Computed values

formula, symmetry, system, theory, calculated band gap Eg [eV], measured
YScInN3, I4mm, "(110) surface, 9.5 Å film", revTPSS, 0.78, -
ordered Hf0.5Zr0.5Se2, -, 2D sheet, HSE06@PBE, 1.21, -
TiMoW2Fe8, P3m1, -, PBEsol, 0.00, -
Na3AgLi4Se4, P-43m, -, PBE, 1.80, -
WMoS4, Cm, -, HSE06@PBE, 1.32, "WMoS4 (alloy, P63/mmc): band gap = 1.4 eV (photoluminescence at ambient conditions)"
HgTe, P3_221, -, LDA, 0.40, HgTe (F-43m): band gap = 0.0 eV (300 K)
Si2N2O (1 1 0), Cmc2_1, 4.7 Å film, HSE06@PBE, 4.78, -
Zn2GaIn3O8, R-3m, -, PBE, 1.28, -
CoIr2Ni5Si8, Pm, -, r2SCAN, 0.00, -
Nb2ZrTiO8, I4/mmm, -, r2SCAN, 0.00, -
orthorhombic ZnCl2 (1 0 0), -, 6.4 Å film, PBEsol, 4.35, -
Sb2Te3, Pnma, "sheet, 2 layers", PBE+D3(BJ), 0.54, "bulk Sb2Te3 (rhombohedral, R-3m): band gap = 0.3 eV"
ZnSiN2, R3m, "(11-20) surface, 9.2 Å film", HSE06@PBE, 2.46, -
delta-GaSe, P63mc, "sheet, 3 layers", LDA, 1.04, "GaSe (P63mc): band gap = 3.0 eV (film, 2 layers, 77 K, scanning tunnelling spectroscopy)"
cubic BAs, F-43m, -, GW (G0W0 from PBEsol), 1.80, band gap = 1.81 eV (cubic)
Ir2Se3 (0 1 0), Pbcn, 12.6 Å film, LDA, 0.00, -
Bi2Te2Se, R-3m, "2D sheet, 3 layers", HSE06@PBE, 0.61, "bulk Bi2Te2Se (kawazulite, rhombohedral tetradymite-type, R-3m): band gap = 0.3 eV (single crystal, 295 K, infrared reflectance with Kramers-Kronig analysis)"
MoSTe, P6_3mc, -, LDA, 0.42, -
Na2LiRh3O6 (0 1 0), C2/m, 9.4 Å film, PBE, 0.00, -
ordered Mg0.5Cd0.5, -, "(110)-oriented slab, about 8 Å thick, with Ca for the outermost Cd", PBEsol, 0.00, -
GaAl5N6, P31m, "(10-10) surface, 4.7 Å film", HSE06@PBE, 3.17, -
Si2CGe (11-20), R3m, 8.4 Å film, PBEsol, 0.00, -
ordered Si0.25Ge0.75C, P-43m, -, GFN1-xTB (tight binding), 2.99, -
In3P2As, I4/mmm, "(100) surface, 7.8 Å film", LDA, 0.00, -
ZnTe, -, "(10-10) film, about 7 Å thick", PBE, 1.91, -
rock-salt BaSe (0 0 1), Fm-3m, 13.1 Å film, PBEsol, 1.75, bulk BaSe (Fm-3m): band gap = 3.6 eV
NbBr4, C2/m, -, r2SCAN+D3(BJ)-ATM, 1.07, -
ordered Sn0.25Si0.75 (1 0 0), C2/m, "6.6 Å film, hydrogen-capped", r2SCAN, 1.40, -
As2O3, Fdd2, -, PBE+D2, 3.33, As2O3 (phase not stated): band gap = 4.0 eV
NiZnInBi (11-20), P3m1, 4.3 Å film, PBEsol, 0.00, -
CdBiGaS4, C2, -, r2SCANh, 2.10, -
Hg2ZnTe3, Imm2, "(010) surface, 20.6 Å film", PBEsol, 0.37, -